Calculated properties

r2SCAN+SOC run on Li3AgI4 (space group #38) finished: calculated smallest direct gap = 3.169 eV
r2SCAN run on Fe5B2Si (space group #140), at a pressure of 12 GPa finished: density of states within about 0.4 eV of the Fermi level = 0.585 states/eV per atom, spin polarisation near the Fermi level = -39.82 %, largest spin moment on one atom = 2.384 μB
HSE06+D3(BJ) run on SbS (space group #216) (remark: doubtful: it includes the strain energy of another functional's geometry) finished: energy relative to the P-3m1 structure = 683.2 meV/atom
r2SCAN run on Lu2AlNbO7 (space group #8), +0.8% isotropic strain within the (001) plane finished: lattice constant a = 6.720 Å, lattice constant b = 9.243 Å, lattice constant c = 5.156 Å, density = 6.149 g/cm³, mean distance to the nearest neighbour = 1.881 Å, shortest distance from Al to its first shell of neighbours = 1.779 Å
PBEsol run on Ba2I3Br (space group #164) finished: formation energy = -1.98 eV/atom
r2SCAN+rVV10 run on Mo2VSe2Te4 (space group P3m1), +2% biaxial strain in the (0001) plane, other dimensions held finished: largest spin moment on one atom = 1.369 μB, energy relative to the unstrained cell = 8.766 meV/atom, mean in-plane stress, positive in tension = 2.631 GPa
r2SCAN run on Mo3C2 (space group #127) finished: formation energy = 0.24 eV/atom; vs experimental value: Mo3C2 (phase not stated): formation enthalpy = -64 kJ/mol
LAK run on V2Re2Mo3 (space group #12) finished: calculated band gap = 0.00 eV
evGW0@r2SCAN run on KSbI4 (space group #12) finished: calculated smallest direct gap = 2.973 eV
r2SCAN run on SmCoSi (space group #129), at a pressure of 3 GPa finished: volume = 17.9 Å³/atom
evGW@r2SCAN run on BaZrO3 (space group #140), shear strain of +2.25% between the [100] and [001] directions finished: onset of strong absorption (10 per μm) = 6.033 eV, reflectance at 589 nm = 12.34 %, refractive index at 589 nm = 2.083, extinction coefficient at 589 nm = 0.000, refractive index at 193 nm = 2.750, extinction coefficient at 193 nm = 0.308
r2SCAN run on MgZn7Te8 (space group #121) finished: hole mass (harmonic mean over directions) = 0.251 m_e
r2SCAN+D3(BJ) run on 1T-VS2 (space group P-3m1), at 1.5 GPa finished: change in volume = -3.042 %
r2SCAN+D3(BJ) run on C4H8N2O2Se (space group #2), -3% uniaxial strain parallel to [010] finished: calculated smallest direct gap = 2.636 eV
PBEsol run on MgCd3Te4 (space group P-4m2), on the lattice of MgZn3Te4 finished: hole mass (harmonic mean over directions) = 0.239 m_e
AM05+U run on zircon-type ScVO4, +3% isotropic strain within the (110) plane finished: calculated smallest direct gap = 2.846 eV; vs experimental value: unstrained ScVO4 (I41/amd): optical gap = 3.49 eV (77 K, lowest band of the luminescence excitation spectrum)